Computed values

Task: estimate the CHGNet 0.3.0 (machine-learned potential) result for TiPdAl2 (space group No. 225) (under 4.5 GPa).
Answer: volume 14.7 Å³/atom

Task: estimate the DFT (r2SCAN) result for YAlBN3 (space group No. 156).
Answer: volume 11.3 Å³/atom

Q: What does MACE-MPA-0+D3(BJ) (machine-learned potential) give for Zn2HfSnO6 (space group No. 146) (under 8 GPa)?
A: The volume is 11.1 Å³/atom.

Task: estimate the DFT (PBEsol) result for LaRh5 (space group P6/mmm).
Answer: volume 16.9 Å³/atom

Task: estimate the DFT (LDA) result for Pd3Ni5Si8 (space group Cm) (-1.5% uniaxial strain along [001]).
Answer: volume 12.6 Å³/atom

Task: estimate the PET-OMat-S (machine-learned potential) result for Mn3Zn2Al (space group P4/mmm).
Answer: volume 13.4 Å³/atom

Q: What does DFT (PBE) give for NbMoO4 (space group No. 119)?
A: The volume is 13.1 Å³/atom.

Experimentally, InGaO3 (P63/mmc) at ambient pressure has a volume of 11.42 Å³/atom (diffraction).
Task: estimate the PET-OMat-S (machine-learned potential) result for InGaO3 (space group I4/mcm) (at 5 GPa).
Answer: volume 10.9 Å³/atom

Q: What does r2SCAN+rVV10 give for MgCdCu2O4 (space group No. 99)?
A: The volume is 12.7 Å³/atom.

Task: estimate the PET-MAD-S 1.6 (machine-learned potential) result for Mg2MoAs2F (space group P-6m2).
Answer: volume 18.8 Å³/atom

Task: estimate the DFT (PBE) result for Ni4MnC2Si (space group I4/mcm).
Answer: volume 9.8 Å³/atom

Task: estimate the DFT (PBEsol) result for Ge2SiN4 (space group No. 122).
Answer: volume 10.7 Å³/atom